DFT results

LiNi2RhO6 [Cm]
functional: r²SCAN
volume per atom: 9.1 Å^3/atom

CoAgF4 [Cmmm]
functional: r2SCAN+U
volume per atom: 13.8 Å^3/atom

K2AgBi [Cmcm]
functional: HSE06
volume per atom: 36.6 Å^3/atom
measured: K2AgBi (C2221): volume = 35.01 Å³/atom (diffraction)

Na2Be3H8 [C2]
functional: r²SCAN
volume per atom: 10.8 Å^3/atom

NaLuF4 [P1]
functional: r²SCAN
volume per atom: 11.6 Å^3/atom

NaLiGa2Te4 [I-4]
functional: r2SCAN+rVV10
volume per atom: 31.7 Å^3/atom

K3YF6 [Fm-3m]
functional: r2SCAN+rVV10
volume per atom: 19.5 Å^3/atom

CrO2Cl2 [Fmm2]
functional: PBE
volume per atom: 33.0 Å^3/atom

AlZn2LiTe4 [I-42m]
functional: r2SCAN+rVV10
volume per atom: 28.7 Å^3/atom

Ru2MnV [Fm-3m]
functional: r²SCAN
volume per atom: 13.4 Å^3/atom

NbTi2Li2F15 [I4/m]
functional: r2SCAN+rVV10
volume per atom: 12.7 Å^3/atom

Rh3FeMg2S8 [R3m]
functional: r²SCAN
volume per atom: 18.3 Å^3/atom